DFT results

RhPSe in P213 / PBEsol / atomic volume: 16.2 Å3/atom
Pt₄Se₁₀Sn in No. 164, Pb_Sn defect, sublattice concentration 1/4 / optPBE-vdW / average DOS within approximately ±0.4 eV of the Fermi level: 0.222 states/eV per atom
Cu₅GaHg₂ in No. 69 / HISS / computed energy gap: 0.00 eV
BrHORb₂ in No. 11, (010) facet, slab thickness = 8.8 Å / HISS / valence band maximum below the vacuum level: 6.45 eV
CrMo₂N₄V in No. 187, (112̄0) facet, slab thickness = 6.9 Å / HSE06 / computed energy gap: 0.00 eV
Al₂As₄Ga₃P in No. 8, (010) facet, slab thickness = 4.0 Å / HSE06 / computed Eg^dir: 2.532 eV
Se₆TiZr₂ in No. 162, freestanding sheet, 2-layer / LDA / valence band maximum below the vacuum level: 5.58 eV
AlMo₄Nb₂Ti in No. 166, (101̄0) facet, slab thickness = 6.5 Å / PBEsol / E_vac − EF: 4.08 eV
AlInPSb in No. 25, neutral v_In defect (site 1 of 3), 24 atoms per supercell / AM05 / computed gap between the highest occupied and lowest unoccupied levels: 0.000 eV
C₆Mn₂₃ in No. 225, Pt_Mn defect (3-fold site), sublattice concentration 1/23 / PBEsol (remark: doubtful) / average DOS within approximately ±0.4 eV of the Fermi level: 1.064 states/eV per atom / spin polarization near EF: 4.86 % / total spin moment per cell: 9.594 μ_B / maximum local spin moment: 2.020 μ_B
AgInTi in No. 12, (100) facet, slab thickness = 7.1 Å / PBEsol+DMFT / largest persistent d-electron local moment in the paramagnet: 0.878 μ_B / largest unscreened (instantaneous) d-shell local moment: 1.847 μ_B / m*/m_band: 1.806
I₆MnRb₂ in No. 225 / mTASK / computed energy gap: 0.00 eV
Ca2NbNi3As4 in C222, Pb substituting for As (site 3 of 3), 1 in 12 / r2SCAN / average DOS within approximately ±0.4 eV of the Fermi level: 0.463 states/eV per atom
Cu2InAlS3Se in P1 / HSE06 / lattice constant a: 5.514 Å / b-axis length: 5.506 Å / c: 6.714 Å / calculated density: 4.440 g/cm³ / nearest-neighbor distance averaged over all atoms: 2.324 Å / mean Se–neighbor distance (4 nearest neighbors): 2.471 Å
Ag₃Al₂Cu in No. 99, (110) facet, slab thickness = 8.6 Å / LDA / E_vac − EF: 4.64 eV
FeGe₄La₂ in No. 38 / r2SCAN / total magnetic moment per atom: 0.38 Bohr magnetons per atom
CuNiTiZn in No. 216, Fe_Cu defect, sublattice concentration 1/8 / r2SCAN / average DOS within approximately ±0.4 eV of the Fermi level: 0.628 states/eV per atom
HfNi₂Si₂ in No. 139, Mg_Hf defect, sublattice concentration 1/5 / r2SCAN+rVV10+SOC (remark: doubtful: it includes the strain energy of another functional's geometry) / substitutional energy: 2.24 eV
LaSe₃Yb in No. 63 / PBEsol / Debye characteristic temperature from elastic data: 241.3 K
BiNbO₄ in No. 2, Ag_Bi defect (6-fold site), sublattice concentration 1/4 / B3PW91 / computed widest band gap in the vicinity of the Fermi level: 2.101 eV / computed gap between the highest occupied and lowest unoccupied levels: 1.879 eV; vs observed: undoped BiNbO4 (P-1): band gap 3.36 eV (powder, diffuse reflectance)
Hg₃Se₂Te₃Zn₂ in No. 8, neutral Hg_Zn defect (next to 2 Se and 2 Te), supercell size: 30 atoms, reference: pure elements / r2SCAN+rVV10+SOC (remark: doubtful: it includes the strain energy of another functional's geometry) / defect formation energy: 0.70 eV
AlMnPtRh in No. 216, (110) facet, slab thickness = 6.4 Å / HLE17 / average DOS within approximately ±0.2 eV of the Fermi level: 0.337 states/eV per atom / spin polarization near EF: -12.79 % / maximum local spin moment: 4.328 μ_B
Ge₂LaMgRh in No. 119, (100) facet, slab thickness = 12.5 Å / HSEsol / computed energy gap: 0.00 eV
AuCu₄Rh in No. 216, neutral v_Cu defect, supercell size: 24 atoms, reference: pure elements / PBEsol / defect formation energy: 0.59 eV
Mo₃Ta₂V in No. 123, (101) facet, slab thickness = 6.0 Å / HSEsol / average DOS within approximately ±0.2 eV of the Fermi level: 0.723 states/eV per atom
SbSc₄Te₃ in No. 139 / PBEsol / average DOS within approximately ±0.2 eV of the Fermi level: 0.629 states/eV per atom / Hill-averaged shear modulus GH: 34.29 GPa / Young's modulus (Voigt–Reuss–Hill average): 88.51 GPa / C11: 174.2 GPa / C12: 21.19 GPa / C13: 19.69 GPa
Hf6AgSb2, (10-10) film, about 13 Å thick (on the ordered crystal's own axes) / r2SCAN / E_vac − EF: 4.04 eV
CaGaIr₂Y in No. 5, neutral v_Ir defect, 35 atoms per supercell / r2SCAN (remark: doubtful: the result may have an error that comes from the set-up or the analysis) / average outward breathing displacement of the defect's nearest neighbours: 0.022 Å
Al₃PdSc₃Si₂ in No. 189, (101̄0) facet, slab thickness = 22.8 Å / WC (remark: doubtful: it includes the strain energy of another functional's geometry) / surface formation energy: 1.58 J/m2
LiO in No. 12 / r2SCAN / computed energy gap: 3.21 eV; vs observed: LiO (P63/mmc): optical gap 3.0 eV (powder, 295 K, UV/Vis diffuse reflectance)
Co₂Cu₂Pt in No. 71, (110) facet, slab thickness = 8.4 Å / r2SCAN / average DOS within approximately ±0.2 eV of the Fermi level: 0.595 states/eV per atom / spin polarization near EF: -46.98 % / maximum local spin moment: 2.071 μ_B
Ag3Cu in R-3m, (10-10) surface, 8.1 Å film / PBEsol / surface formation energy: 1.18 J/m2